Calculated properties

Calculations on the reaction O-H* + HfCl4 → O-HfCl3* + HCl at a full inhibitor layer of 3-hexyne (bound by hexyne + H* → C6H11*; 2.5 per nm²), less one molecule per cell, on a-HfO2 with an OH site density of 6.7 sites/nm² (1.19 nm² periodic slab model) with r2SCAN+rVV10 (remark: one patch of a glass that a learned potential made) yield a Bader charge of the reacting Hf atom at the transition state of 2.53 e and a Bader charge of the reacting Cl atom at the transition state of -0.58 e. With ωB97M-V//r2SCAN+rVV10, we obtain for the etch step *GeF + *O + HF(g) + H2O(g) → *GeF-F + *O-H + H2O(g) (HF splitting its H-F bond over GeF and O, with H2O as the proton's relay) on fluorinated rutile GeO2(110), with 5.6 terminal F and 5.6 bridging F per nm² (1.07 nm² cell) (remark: not checked against measurements; a higher saddle may lie on the way; other bonds change too; sensitive to the slab's thickness) an activation barrier (from the adsorbed state) of 1.95 eV, a transition-state energy (relative to the separated reactants) of 1.08 eV, a reverse barrier (from an intermediate) of 0.07 eV and an overall barrier (largest rise from any state to a later one, desorption included) of 1.98 eV. With RPBE//r2SCAN+rVV10, we obtain for the reaction ethanedithiol → C2H5S2* + H* (by S-H scission; ethanedithiol = 1,2-ethanedithiol) on bare Ru(0001) surface (1.01 nm² periodic slab model) (remark: not checked against measurements) a reaction energy (from the separated reactants to the adsorbed products, with the surface annealed) of -2.30 eV. With rev-vdW-DF2//r2SCAN+rVV10, we obtain for the reaction SiHCl3(g) → SiCl3* + H* (dissociative adsorption; SiCl3 goes to the C atom and H to the Si atom) at an atom of a step's edge and the lower terrace's nearest (bare Si and bare C) on otherwise H-covered 4H-SiC(000-1) with bilayer steps (2.62 nm² cell) (remark: not checked against measurements) an adsorption energy before reaction (negative if bound) of -0.56 eV, a reaction energy (from the separated reactants to the product) of -2.02 eV and a reaction energy (from the separated reactants to the product, at the best site found) of -3.49 eV. With DFT (r2SCAN), we obtain for polar orthorhombic (space group No. 29) HfO2 co-substituted with Al (12.5% of cation sites) and Ti (6.25% of cation sites) plus compensating O-site vacancies (3.12% of O sites) (at zero stress, single quasirandom Hf26Al4Ti2O62 supercell without domain walls, tensor axes: 1 long axis, 3 along P (P = 0 in fluorite)) (remark: not checked against measurements; the polar phase is strongly distorted) a piezoelectric constant e33 of -2.09 C/m², a piezoelectric constant e31 of -2.38 C/m², a piezoelectric constant e32 of -1.57 C/m², a piezoelectric constant e15 of -0.36 C/m² and a piezoelectric constant e24 of 0.77 C/m². Calculations on interstitial Au in zinc-blende GeSi [F-43m] with hybrid DFT (HSE06) (remark: a lower state may be missing; a further charge may be stable; this method missed its lab check) yield a highest stable charge of 1 e and a lowest stable charge of 0.00 e. With HSE06 on r2SCAN geometries, we obtain for an In atom (with a share of the trapped electrons; neighbours O at 2.15, 2.23 and 2.40 Å; nearest metal Zn at 2.63 Å; 3.1 Å from the defect) at interstitial H (charge -1; as a hydroxyl; nearest metals Zn at 2.4 Å, Zn at 2.5 Å, Zn at 2.6 Å, In at 3.1 Å and Ga at 3.3 Å) in low-density a-InGaZnO4 model with ρ = 5.24 g·cm⁻³ (remark: such values missed their lab check, which had only other elements; a learned potential made the glass; metals trap two of the electrons, and in HSE06 such forms are almost never as stable as charge +1; includes a lasting rearrangement of the glass; the sign means little, as η is near 1) a quadrupole coupling C_Q of ¹¹⁵In of -370 MHz and a field-gradient asymmetry η of 0.93. Calculations on YRh2Ge2 [No. 139] with DFT (r2SCAN) yield a lattice constant a of 4.110 Å and a lattice constant c of 10.298 Å. Measurements on it find a = 4.103, c = 10.207 Å (diffraction). With CCSD(T)//PBE0-D3(BJ), we obtain for the gas-phase reaction InMe3 + HF → InMe2F + CH4 (remark: not checked against measurements; the barrier from the reactants' complex may be much higher) an activation enthalpy at 298 K (one step, from separated reactants) of 10.3 kJ/mol. With RPBE-D3//r2SCAN+rVV10, we obtain for AlCl3 adsorbed at the bare (100) facet of MgO (adsorbed as the whole molecule, 0.71 per square nanometre) (remark: not checked against measurements) an adsorption energy (against half a free Al2Cl6 molecule) of -2.16 eV. Calculations on NH2 overlayer on Cu(111) (periodic surface cell of 0.9 square nanometres) with rev-vdW-DF2 yield a work function (8.9 per nm²) of 3.37 eV, a mean Bader charge per adsorbate (8.9 per nm²) of -0.46 e, a work function (11.1 per nm²) of 3.96 eV, a mean Bader charge per adsorbate (11.1 per nm²) of -0.43 e, a work function (13.3 per nm²) of 3.69 eV and a mean Bader charge per adsorbate (13.3 per nm²) of -0.42 e. With r2SCAN with spin–orbit coupling, we obtain for Na5Sn2 [No. 166] (at the r2SCAN equilibrium geometry) a ballistic conductance per area (across the (0001) plane) of 0.168 ×10¹⁵ S/m², a ballistic conductance per area (across the (10-10) plane) of 0.228 ×10¹⁵ S/m², a ballistic conductance per area (across the (11-20) plane) of 0.226 ×10¹⁵ S/m² and a ballistic conductance per area (across the (10-11) plane) of 0.228 ×10¹⁵ S/m². Calculations on cerium-doped Hf0.5Zr0.5O2 in the polar Pca2_1 phase, Ce on 12.5% of cation sites ((111) film with εxx = εyy = +2% in the film plane, one quasirandom Hf14Zr14Ce4O64 supercell, monodomain, index 1 for the long axis, index 3 for the polarization direction relative to fluorite) with DFT-LDA (remark: not checked against measurements) yield an elastic constant C11 of 332 GPa, an elastic constant C22 of 378 GPa, an elastic constant C33 of 373 GPa, an elastic constant C23 of 131 GPa, an elastic constant C13 of 111 GPa and an elastic constant C12 of 132 GPa. With ωB97M-V//ωB97X-D3(BJ), we obtain for the gas-phase dissociative electron attachment e⁻ + SiMe2(OEt) → SiMe2⁻ + OEt (remark: not checked against measurements; a structure keeps a stray imaginary mode) a thermochemical threshold energy at 0 K of 3.25 eV. Calculations on one impact of a neutral 25 eV Ar atom on dimerized Si(100) (2×1) with a single Br chemisorbed on every dimer atom (incident along the normal, aimed at a point 0.1 Å from the highest atom, which is Br, on a line that passes 0.10 Å from Br 2.1 Å above the top and 0.70 Å from Si at the top, slab at 0 K, at the moment of the greatest force on the projectile) with DFT (r2SCAN) (remark: not checked against measurements; one trajectory, not a mean) yield a potential energy (relative to the slab at rest and the projectile far away) of 17.85 eV. With r2SCAN+rVV10, we obtain for the etch step (*O)3SiF + COF2(g) → (*O)2SiF2 + *OCOF (COF2 breaking the Si-O back bond) on α-cristobalite SiO2(101) surface with 4.9 single silanols/nm² (lateral cell size: 1.63 nm²) a length of the new Si-F bond in the product of 1.57 Å and a length of the new O-C bond in the product of 1.33 Å. Calculations on an extra Au atom in amorphous As2Se3 (Fermi level at mid-gap) with DD-PBE0 on r2SCAN geometries (remark: the same calculation in r2SCAN missed its lab check; a learned potential made the glass; no lower charge was tried; the guest binds to a flaw of the glass in some cells) yield a most stable charge state of -1 e. With ωB97M-V//ωB97X-D3(BJ), we obtain for the gas-phase dissociation Ru(CO)3(PMe3) → Ru(CO)2(PMe3) + CO (remark: not checked against measurements) a bond dissociation energy at 0 K of 1.75 eV. Calculations on aluminum in an interstitial position in Dy2O3 [No. 206] with r2SCAN with HSE06 band edges (remark: a lower state may be missing; a further charge may be stable) yield a highest stable charge of 3 e and a lowest stable charge of 2 e. Calculations on the reaction SiH3Cl* → SiH3* + Cl* on Si-terminated hexagonal MoSi2(10-11) with harmonic transition-state theory on RPBE//rev-vdW-DF2 (remark: the saddle is mainly another motion than the bond's breaking; further bonds break past the saddle; the reactant is unbound in this method, so this means little) yield a log10 of the forward rate constant in s⁻¹ (200 °C) of 8.2, a log10 of the forward rate constant in s⁻¹ (300 °C) of 8.8 and a log10 of the forward rate constant in s⁻¹ (400 °C) of 9.3. Calculations on the reaction Ru(EtCp)2 → C14H17Ru* + H* (by C-H scission, and then H2O leaves to the gas; Ru(EtCp)2 = bis(ethylcyclopentadienyl)ruthenium) at a full inhibitor layer of acetic acid (bound by AcOH + OH* → C2H3O2* + H2O; 5.7 per nm²), less one molecule per cell, on OH-covered wurtzite CoO(0001) (5.7 bridging OH/nm²) as a model for the native oxide on Co (1.40 nm² periodic slab, gas held at 10 Pa) with transition-state theory on HSE06-D3(BJ)//r2SCAN+rVV10 (remark: not checked against measurements; with estimated vibrations) yield a log10 of the net rate per site in s⁻¹, ignoring competing reactions (150 °C) of -21.1, a log10 of the net rate per site in s⁻¹, ignoring competing reactions (250 °C) of -16.6 and a log10 of the net rate per site in s⁻¹, ignoring competing reactions (350 °C) of -13.4. Calculations on P on Si's site in ZrSiO4 [I41/amd] with hybrid DFT (HSE06) (remark: a charge may not be stable; the host's gap may be too narrow; this method missed its lab check) yield a transition level above valence band (-1/-2) of 6.36 eV and a transition level below conduction band (-1/-2) of 0.09 eV. With scalar-relativistic LDA, we obtain for the isolated neutral Be–Os diatomic system (spin treatment: unrestricted, state: lowest found) (remark: unlike r2SCAN's) a net number of unpaired spins (1 Å apart) of 0.00. Calculations on silver incorporated on the aluminum sublattice in α-Al2O3 [No. 167] (ground-state configuration in each charge state) with DFT (r2SCAN) (remark: not checked against measurements) yield a relaxation volume (charge -1, Fermi level at the valence band top) of 11.9 Å³ and a relaxation volume (charge -1, Fermi level at the conduction band bottom) of 3.9 Å³.